Computed values

Crystal, Symmetry, System, expt., Theory, Remark, Result
In5RhHf, #123, at a pressure of 2 GPa, -, vdW-DF-cx, -, computed electronic band gap 0.00 eV
BiSnCu2, #156, -, -, PBEsol, -, volume per atom 19.6 Å3/atom
Ag2Au6Mn, #12, -2.4% isotropic strain within the (100) plane, -, PBEsol, -, volume per atom 16.4 Å3/atom
HfCo2NiO6, #146, "biaxially strained by +2.4% in the (0001) plane, cell otherwise fixed", -, HSE06, -, average electron effective mass 1.44 m₀
Y2LaCaTe4, #65, -, -, PET-OMat-S (machine-learned potential), -, volume per atom 31.1 Å3/atom
CrCsTeO6, #149, at a pressure of 5 GPa, -, HSE06, -, computed electronic band gap 2.57 eV
C2H5AsO2, #1, at a pressure of 4 GPa, -, HSE06+D3(BJ), -, volume per atom 9.0 Å3/atom
In3Cs2I2Br3, #12, -, -, LDA, -, volume per atom 38.6 Å3/atom
AgLi3H4Se4, #3, -, -, PBEsol, -, incompressibility 20 GPa
AlCoMn2, #216, +1.5% isotropic strain within the (110) plane, -, MACE-MPA-0 (machine-learned potential), -, volume per atom 12.0 Å3/atom
W2Si, #162, -, -, MS2, -, DOS near EF (about ±0.2 eV) 0.407 states/eV per atom
Ni2PdPtFe2, #123, -, -, HSE06, doubtful: it relaxed to a cell whose proportions differ from the given one's by over 8%, magnetization M 1.56 μB/atom
W2BiNaS8, #12, -, -, r²SCAN, -, average electron effective mass 0.56 m₀
ZrAl2BaO6, #155, -, -, MACE-MPA-0 (machine-learned potential), -, formation enthalpy -2.98 eV atom⁻¹
CoNbGe, #62, +1.5% [001] uniaxial strain, -, r²SCAN, -, computed electronic band gap 0.00 eV
AlCo2Ta2P, #122, -, -, PBEsol, -, reciprocal of the direction-averaged inverse hole effective mass 0.394 m₀
Sr2HgGe, P4/mmm, P4/mmm order with 67% unlike pairs, -, HSE06, doubtful: it includes the strain energy of another functional's geometry, E − E(Fm-3m ordering) 12.53 meV/atom
Sr2CoPO6, Fm-3m, -, -, PBEsol+SOC, -, DOS near EF (about ±0.2 eV) 0.381 states/eV per atom; maximum local spin moment 2.808 μ_B; maximum absolute site-resolved orbital moment m_orb 0.128 μ_B
Mg4CdSeTe4, #44, -, -, r2SCANh, -, computed electronic band gap 2.86 eV
Fe2Cu2Sr3O5S2, #139, -1% isotropic strain within the (001) plane, -, PBEsol+DMFT, -, largest paramagnetic-state d-shell local moment at long times 4.622 μ_B; largest unscreened (instantaneous) d-shell local moment 4.657 μ_B
SnZnSb2, #122, -, band gap 0.4 eV (chalcopyrite), LDA, doubtful: the gap is so narrow that the bands may be crossed or inverted, computed electronic band gap 0.02 eV
ZnHg2Pb3Te6, #8, -, -, PBEsol, -, volume per atom 33.5 Å3/atom
TaYO4, #36, at the lattice parameters of BiTaO4, "unstrained TaYO4 (C2/c): optical gap 5.0 eV (single crystal, absorption edge from Tauc plots of polarized transmittance)", HSE06, -, computed lowest direct bandgap 5.284 eV
VZrPbSrO6, #216, -, -, PBEsol, -, DOS near EF (about ±0.2 eV) 0.327 states/eV per atom; spin polarization around the Fermi energy 89.39 %; maximum local spin moment 0.709 μ_B